DFT results

rocksalt samarium monotelluride, 4f in valence, r2SCAN+U-relaxed structure | r2SCAN0 | computed lowest direct bandgap: 1.97 eV; vs expt.: band gap = 0.65 eV
NaCl-type cesium fluoride | rVV10 | computed lowest direct bandgap: 5.49 eV
half-Heusler zirconium nickel tin [F-43m, cubic], at the r2SCAN geometry | LC-ωPBE | computed lowest direct bandgap: 5.35 eV; vs expt.: smallest direct gap = 1.0 eV (half-Heusler, single crystal, optical reflectivity with Kramers-Kronig analysis)
cesium tellurium iodide (Cs2TeI6) [Fm-3m, cubic] | HSE06 | computed lowest direct bandgap: 2.34 eV
β-selenium tetrachloride | PBEsol | computed lowest direct bandgap: 3.10 eV
cubic zirconium(IV) nitride | rVV10 | computed lowest direct bandgap: 0.74 eV; vs expt.: band gap = 1.6 eV (cubic Th3P4 type, direct; spectroscopy combined with theory, soft X-ray spectroscopy)
minium (lead(II,IV) oxide), at the r2SCAN geometry | mBJ | computed lowest direct bandgap: 1.94 eV
Cs2SnP2Se6 [P21/c] | r2SCAN, corrected for spin-orbit coupling | computed lowest direct bandgap: 2.25 eV; vs expt.: band gap = 2.06 eV (monoclinic)
LiNO3 [R-3c] | PBE | computed lowest direct bandgap: 3.42 eV
LaSbS2Br2 [P2_1/c, monoclinic], structure from r2SCAN with the rVV10 vdW correction | B3LYP (remark: it relaxed far from the starting structure) | computed lowest direct bandgap: 3.45 eV
mercurous fluoride (HgF) [I4/mmm, tetragonal] | LAK | computed lowest direct bandgap: 2.75 eV
orthorhombic lanthanum gallate, at the r2SCAN geometry | HSE06 | computed lowest direct bandgap: 5.51 eV; vs expt.: band gap = 4.4 eV (orthorhombic perovskite)
rutile cobalt fluoride | HSEsol | computed lowest direct bandgap: 4.76 eV
trigonal lithium hexafluorozirconate | r2SCAN0 | computed lowest direct bandgap: 10.54 eV
Ba2ZnV2O8 [P21/c], on the r2SCAN structure | an optimally tuned hybrid with spin-orbit coupling | computed lowest direct bandgap: 5.97 eV
HgSb4S8 [C2/c], on the r2SCAN+rVV10 structure | TASK | computed lowest direct bandgap: 1.94 eV
monoclinic GeP [C2/m], on the r2SCAN+rVV10 structure | DD-RSH-CAM with spin-orbit coupling | computed lowest direct bandgap: 1.32 eV; vs expt.: band gap = 0.9 eV
stibnite-type bismuth(III) sulfide | HSE06, corrected for spin-orbit coupling | computed lowest direct bandgap: 1.60 eV; vs expt.: Bi2S3 (Pnma): smallest direct gap = 1.7 eV (electrodeposited film)
cotunnite (lead(II) chloride) [Pnma, orthorhombic] | HSE06+D3 | computed lowest direct bandgap: 4.98 eV; vs expt.: band gap = 4.86 eV (orthorhombic, 5 K, from n=1 and n=2 excitons, assumed hydrogenic, exciton series)
rocksalt vanadium monoxide [Fm-3m, cubic], using the r2SCAN+U-optimized structure | B3LYP | computed lowest direct bandgap: 3.68 eV
YbCl2 [Pbca] | PBEsol | computed lowest direct bandgap: 0.93 eV
rock-salt PbTe [Fm-3m], on the r2SCAN+rVV10 structure | DD-RSH-CAM | computed lowest direct bandgap: 0.93 eV; vs expt.: smallest direct gap = 0.32 eV (rocksalt, 300 K, direct)
potassium disilicate (K2Si2O5) [Cc, monoclinic] | vdW-DF2 | computed lowest direct bandgap: 4.08 eV
dysprosia (Dy2O3) [Ia-3, cubic] | rVV10 (remark: 4f levels left out) | computed lowest direct bandgap: 3.63 eV; vs expt.: band gap = 4.8 eV
antimony sulfobromide (SbSBr) [Pnma, orthorhombic] | B3LYP (remark: it relaxed far from the starting structure) | computed lowest direct bandgap: 2.74 eV; vs expt.: optical gap = 2.22 eV (optical absorption)
antimony(V) oxide (Sb2O5) [C2/c, monoclinic] | vdW-DF3-opt2 | computed lowest direct bandgap: 0.67 eV
scheelite-type PbWO4 [I41/a], on the r2SCAN structure | HSE06 with spin-orbit coupling | computed lowest direct bandgap: 4.29 eV; vs expt.: band gap = 3.9 eV (scheelite)
orthorhombic arsenic(V) oxide | MS2 | computed lowest direct bandgap: 2.47 eV
Ba2YInSe5 [Cmc2_1, orthorhombic], structure from r2SCAN with the rVV10 vdW correction | TASK | computed lowest direct bandgap: 2.23 eV; vs expt.: band gap = 2.31 eV (powder, diffuse reflectance)
BaH2 [Pnma] | B3LYP | computed lowest direct bandgap: 5.07 eV
Mn3O4 [I41/amd] | BEEF-vdW | computed lowest direct bandgap: 1.00 eV
Ba3Sr2Ti5O15 [C2/m, monoclinic], at the r2SCAN geometry | HSE06 | computed lowest direct bandgap: 3.38 eV; vs expt.: Ba0.6Sr0.4TiO3 (alloy, Pm-3m): smallest direct gap = 3.55 eV (film, optical transmission)